Simulation summary

Na2VS2F (C2/m) (at 4 GPa) was studied in DFT (r2SCAN), where its net magnetic moment μ equals 0.00 μB/atom. Within DFT (r2SCAN), Hf4BP3 (Pm-3m, #221) (P = 6 GPa) is found to have a density of electronic states g(E) within roughly 0.2 eV on either side of the Fermi level of 0.315 states/eV per atom. TlYbF3 (Pm-3m) (on the lattice of CsYbF3) was studied in HLE17 (remark: 4f levels left out), where its theoretical band-gap energy equals 5.90 eV. Within PBEsol+D3(BJ), PbHgZnTe3 (I4mm) is found to have a density of electronic states g(E) within roughly 0.2 eV on either side of the Fermi level of 0.514 states/eV per atom. Within DFT (r2SCAN), YSc3Pd8Cu4 (Immm, #71) ([001] axis strained uniaxially by +0.75%) is found to have a maximum first-shell bond length around copper of 2.978 angstrom and an average lateral strain of -0.247 %. high quartz (SiO2) was studied in non-SCC DFTB (tight binding), where its total-energy difference E − E_I41/amd equals -5.49 meV atom⁻¹. AuAg2Te2 (C2/m) (-2.4% biaxial strain in the (010) plane) was studied in mBEEF, where its density of electronic states g(E) within roughly 0.2 eV on either side of the Fermi level equals 0.265 states/eV per atom. Within DFT (r2SCAN), Ca2MgGeN (P4/mmm, #123) is found to have a density of electronic states g(E) within roughly 0.2 eV on either side of the Fermi level of 0.409 states/eV per atom, a modulus of rigidity (Hill average) of 49.61 GPa, a VRH-averaged elastic modulus E of 119.3 GPa, a c11 of 123.4 GPa, a c12 of 16.21 GPa and a c13 of 48.32 GPa. Within DFT (r2SCAN), AuPd2AgSn2 (P3m1, #156) is found to have a mean atomic volume of 18.0 Å³ per atom. Mg2Al2Se3Te2 (P-3m1, #164) was studied in HSE06+D3, where its a-axis length equals 4.026 angstrom, its cell length c equals 16.63 angstrom, its volumetric mass density equals 4.230 g cm⁻³ and its avg. NN distance r_NN equals 2.512 angstrom. Within MACE-MPA-0 (machine-learned potential), Ba2HfNbSe6 (P4/mmm) (remark: without LO-TO splitting) is found to have a highest-frequency Γ mode without LO–TO splitting of 202 cm-1. Within WC, TiMo5 (Cmmm, #65) is found to have a theoretical band-gap energy of 0.00 eV. Within DFT-PBEsol, CdHgS2 (Pna2_1, #33) is found to have a theoretical smallest valence-to-conduction band gap at the same k-point of 0.285 eV. Within DFT (r2SCAN), gamma-Ti3O5 (C2/c) is found to have a mean atomic volume of 10.6 Å³ per atom. When Ti3O5 (C2/c) is measured, the volume is 10.68 Å³/atom (300 K, diffraction). Within SevenNet-l3i5 (machine-learned potential), Ti2Co2Cu2GaAl (P-4m2, #115) (remark: doubtful: it relaxed to a cell whose proportions differ from the given one's by over 8%) is found to have a mean atomic volume of 12.9 Å³ per atom. Within DFT-PBEsol, W2Ru5Ni (Amm2, #38) (remark: without LO-TO splitting) is found to have a highest-frequency Γ mode without LO–TO splitting of 264 cm-1. Within r2SCAN+D3(BJ), Sb2As2Te3 (Pm) (at 3 GPa) is found to have an a-axis length of 7.083 angstrom, a length of lattice vector b of 4.090 angstrom, a cell length c of 13.24 angstrom, a volumetric mass density of 6.832 g cm⁻³, an avg. NN distance r_NN of 2.834 angstrom and a d_min(As–first shell) of 2.720 angstrom. Within DFT-PBEsol, HfNiSi2 (Pmn2_1, #31) (in the NiPtSi2 lattice) is found to have a theoretical band-gap energy of 0.00 eV. HfNbSe2Te2 (Cm, #8) was studied in DFT (LDA), where its theoretical band-gap energy equals 0.00 eV. Within OFR2, Nb4Se3S5 (P3m1, #156) (remark: doubtful: it includes the strain energy of another functional's geometry) is found to have an energy per atom referenced to the Cm-ordered phase with 58% unlike pairs of 1.755 meV atom⁻¹. Ta3CrW2C3 (P3m1) was studied in DFT (r2SCAN), where its mean atomic volume equals 12.7 Å³ per atom. Within DFT-PBEsol, CrCo2Ir2ZnGa2 (P4mm, #99) is found to have a net magnetic moment μ of 0.34 μB/atom. MoNbCSi (R3m, #160) (P = 3 GPa) was studied in DFT-PBEsol, where its mean atomic volume equals 13.2 Å³ per atom. Within DFT-PBEsol, Co2MnAl4 (I4mm, #107) (remark: not the ground state; doubtful) is found to have an elastic-constant Debye temperature T_D of 515.6 K. Pd2B (I4/mcm, #140) (in the Co2B lattice) was studied in hybrid DFT (HSE06), where its bulk elastic modulus equals 825 GPa. SrPbZn2O2S2 (P3m1, #156) ([11-20] axis strained uniaxially by -2.4%) was studied in r2SCAN+rVV10, where its mean atomic volume equals 18.9 Å³ per atom. Ba2ScBiO6 (P4/mmm, #123) (P4/mmm ordering, 33% unlike pairs) was studied in PET-MAD-S 1.6 (machine-learned potential), where its ΔE vs. Fm-3m order equals 60.38 meV atom⁻¹. Pb4CdSe5 (R-3m, #166) was studied in DFT (r2SCAN), where its mean atomic volume equals 28.1 Å³ per atom. CoNi2Pd (P4/mmm, #123) (under biaxial strain of +2% in the (001) plane) was studied in MACE-MPA-0 (machine-learned potential), where its strain-induced change in total energy equals 6.569 meV atom⁻¹ and its mean in-plane stress σ_∥ (positive = tensile) equals 3.944 GPa. Within DFT (r2SCAN), AuAlSe2 (I-42d) is found to have a formation energy per atom of -0.57 eV per atom. brookite (TiO2) was studied in TPSS, where its strong optical absorption onset E_onset at 10 μm⁻¹ equals 3.014 eV, its optical reflectivity at a wavelength of 589 nm equals 24.35 %, its refractive index n (λ = 589 nm) equals 2.948, its k (589 nm) equals 0.000, its refractive index n (λ = 193 nm) equals 2.266 and its k (193 nm) equals 1.154. When it is measured, the refractive index is 2.6 (brookite, at 500 nm). Within DFT-PBEsol, Te (Pm-3m, #221) is found to have a density of electronic states g(E) within roughly 0.2 eV on either side of the Fermi level of 0.542 states/eV per atom and an average electron speed at the Fermi level of 16.31 10⁵ m/s.